Calculated properties

With DFT-PBE, we obtain for güggenite (MgCu2O3) (+1.5% (001) biaxial strain) a density of electronic states g(E) within roughly 0.4 eV on either side of the Fermi level of 0.365 states/eV per atom.
Calculations on In4PAs3 in P-43m (ε = +1.6% along [111], all other strain components zero) with GFN1-xTB (tight binding) (remark: without LO-TO splitting) yield a highest-frequency Γ mode without LO–TO splitting of 312 cm-1.
With RPBE, we obtain for SnReS3Se in P3m1 a magnetic moment of 0.15 μB per atom.
Calculations on wurtzite CdSe in P63mc (+2% uniaxial strain along [0001]) with PET-OMAD-S+D3(BJ) (machine-learned potential) (remark: without LO-TO splitting) yield a highest-frequency Γ mode without LO–TO splitting of 190 cm-1.
With MEAM (force field), we obtain for MnFeNi2 in Pmmm (-0.75% (010) biaxial strain) a cell volume per atom of 11.5 Å3/atom.
Calculations on rock-salt GaN in Fm-3m with DFT-PBEsol yield a mean electronic dielectric constant ε∞ of 7.828, a direction-averaged n(0) of 2.798 and a refractive index difference ne − no of 0.000. Measurements on GaN (wurtzite, P63mc) find an electronic permittivity of 5.35 (high-frequency) and a refractive index of 2.3 (300 K).
With DFT-PBE, we obtain for Mn3Fe2SiC in Cmcm an a-axis length of 9.962 Å, a unit-cell parameter b of 7.796 Å and a unit-cell edge length c of 7.412 Å.
With DFT-PBEsol, we obtain for Ag3In in P-6m2 a cell volume per atom of 18.2 Å3/atom. Measurements on Ag3In (Pm-3m) find a volume of 17.79 Å³/atom (diffraction).
Calculations on NiFe in Pmmn with DFT-PBEsol yield a cell volume per atom of 10.8 Å3/atom. In the lab, NiFe (P4/mmm) shows a volume of 11.49 Å³/atom (diffraction).
Calculations on a sheet of GeSb2Se2Te2 with DFT-PBE (remark: doubtful) yield an electron affinity χ of 5.56 eV.
With rev-vdW-DF2, we obtain for a sheet of Mo2SSe3 (+4% uniaxial strain along a shortest lattice vector) (remark: doubtful) an electron affinity χ of 4.03 eV.
Calculations on CaIn in Pm-3m with DFT-r2SCAN yield a density of electronic states g(E) within roughly 0.2 eV on either side of the Fermi level of 0.444 states/eV per atom and a mean magnitude of the group velocity on the Fermi surface of 9.592 10⁵ m/s.